Compound  Symmetry  Theory  Result  experiment
Cr2WN3  P63/mmc  DFT (r2SCAN)  formation enthalpy -0.7 eV atom⁻¹  -
rhombohedral Mn4Ga3Ge  No. 146  DFT (r2SCAN)  formation enthalpy -0.1 eV atom⁻¹  -
tetragonal P2SeS4  No. 82  TASK  computed min. direct gap minus E_g (TASK mGGA) 0.01 eV  -
tetragonal TlAgCd2O4  No. 123  DFT (r2SCAN)  formation enthalpy -0.8 eV atom⁻¹  -
K2BaBi3MnFe5O15  Pmmn  DFT (r2SCAN)  incompressibility 124 GPa  -
monoclinic FeF3 (ferric fluoride)  No. 5  r2SCAN+U  V/N 13 A^3/atom  FeF3 (R-3c): volume 12.98 Å³/atom (diffraction)
triclinic MnTi2GeO6  No. 1  r2SCAN+U  V/N 11 A^3/atom  -
orthorhombic Ba3Sb2 (tribarium diantimonide)  No. 62  r2SCAN+rVV10  elastic shear modulus 14 GPa; modulus of elasticity in tension 36 GPa  -
tetragonal La2CoTiAsN3  No. 129  DFT (r2SCAN)  V/N 16 A^3/atom  -
monoclinic Ca3MoO5  No. 14  DFT (r2SCAN)  formation enthalpy -2.8 eV atom⁻¹  -
tetragonal Fe4S3  No. 129  r2SCAN+rVV10  V/N 17 A^3/atom  -
hexagonal YAlCO  No. 186  hybrid DFT (HSE06)  computed smallest direct band-gap energy E_g,dir 3.11 eV  -